Simulation summary

WP2 (space group Cmc21), (010) surface, 16.7 Å film by DFT (PBEsol) → work function 4.97 eV
RuFeCTe (space group Pmn21), sheet, 1 layer by PBE+D3(BJ) → work function 4.16 eV
NaTl, thin film exposing the (001) face, about 8 Å thick, with Ag for the outermost Na by revPBE+D3(BJ) → work function 3.68 eV
ZrTiSe4 (space group P2/m), sheet, 2 layers by vdW-DF-cx → work function 5.50 eV
NiPtSi2 (space group No. 31), (100) facet, 5.2 Å film by DFT (PBE) → work function 4.68 eV
Ni2GeSi (space group Pmn21), (010) surface, 5.3 Å film by DFT (PBE) → work function 4.66 eV
CoNiGeSi (space group Pmc21), (010) surface, 17.3 Å film by DFT (PBE) → work function 4.00 eV
Co3Al4 (space group Cm), (010) surface, 4.1 Å film by DFT (PBEsol) → work function 4.25 eV
L12 TiNi3 (space group Pm-3m), (111) surface, 4.1 Å film by DFT-LDA → work function 5.05 eV
WMoN2 (space group P3m1), (11-20) surface, 5.8 Å film by DFT (PBE) → work function 3.91 eV
Al2Ni (space group No. 12), (100) facet, 18.9 Å film by DFT (PBEsol) → work function 4.45 eV
FeSTe (space group No. 31), (100) facet, 3.6 Å film by optB86b-vdW (remark: doubtful) → work function 4.84 eV
PdSeTe (space group No. 156), (11-20) facet, 3.9 Å film by DFT (PBEsol) (remark: doubtful) → work function 4.19 eV
PdPtS2 (space group No. 25), (110) facet, 6.0 Å film by DFT (PBE) → work function 5.41 eV
PdTe2, thin film exposing the (10-10) face, about 11 Å thick, with I for the outermost Te by r2SCAN meta-GGA → work function 5.32 eV
Ag3Pt (space group No. 221), (111) facet, 4.6 Å film by PW91 → work function 4.97 eV
STaTe (space group No. 160), ultrathin sheet, 1 layer by PBE+D3(BJ) (remark: doubtful) → work function 4.09 eV
orthorhombic Cu2GeSe3 (space group Imm2), (100) surface, 6.0 Å film by DFT (PBEsol) → work function 5.15 eV
CoRe3, thin film exposing the (10-10) face, about 9 Å thick, with W for the outermost Re by DFT-LDA → work function 4.79 eV
HfTiN (space group Cmmm), (010) surface, 11.2 Å film by DFT (PBEsol) → work function 3.62 eV
3R-NbSe2, ultrathin sheet, 2 layers by PBE+D3(BJ) → work function 5.55 eV; vs experiment: NbSe2 (P63/mmc): work function = 5.9 eV
NPPbZn (space group No. 156), (11-20) facet, 7.5 Å film by PBE+D3(BJ) → work function 4.97 eV
2H-S2V (space group No. 194), ultrathin sheet, 2 layers by rev-vdW-DF2 → work function 6.19 eV
TaTe2 (space group P63/mmc), sheet, 2 layers by PBE+D3(BJ) → work function 4.97 eV
Li, thin film exposing the (110) face, about 10 Å thick, with Ag for the outermost Li by r2SCAN meta-GGA → work function 3.77 eV
AgSrZn2 (space group No. 123), (110) facet, 7.3 Å film by DFT (PBEsol) → work function 3.13 eV
Ta2NbGe4Si2 (space group C222), (001) surface, 20.0 Å film by r2SCAN meta-GGA → work function 4.41 eV
Fe2Co4Ni (space group C2/m), (100) surface, 9.9 Å film by DFT (PBEsol) → work function 4.59 eV
BReW (space group No. 69), (110) facet, 8.1 Å film by DFT (PBEsol) → work function 4.52 eV
ordered Ga0.5Al0.5N, thin film exposing the (110) face, about 8 Å thick ({100} on the underlying cubic axes), with B for the outermost Al by r2SCAN meta-GGA → work function 5.13 eV
C5Ge (space group No. 156), (11-20) facet, 4.1 Å film by r2SCAN meta-GGA → work function 5.33 eV
Ge2Si6VW3 (space group No. 12), (100) facet, 11.8 Å film by r2SCAN meta-GGA → work function 4.59 eV